compound, symmetry, method, remark, result, expt.
NaSc6Hf7N14, R-3, r2SCAN, -, bulk modulus 230 GPa, -
Tl2WO6, C2/c, r2SCAN, no self-trapped carrier was found, EST (electron) 0.00 eV, -
Fe2AlB2, P4/mbm, r2SCAN, -, shear modulus 173 GPa; Young's modulus (Y) 424 GPa, "Fe2AlB2 (Cmmm): shear modulus = 107.7 GPa (298 K, mechanical resonance), Young's modulus = 264.5 GPa (298 K, mechanical resonance)"
V7Te10, C2/m, r²SCAN+rVV10, -, enthalpy of formation -0.5 eV atom⁻¹, -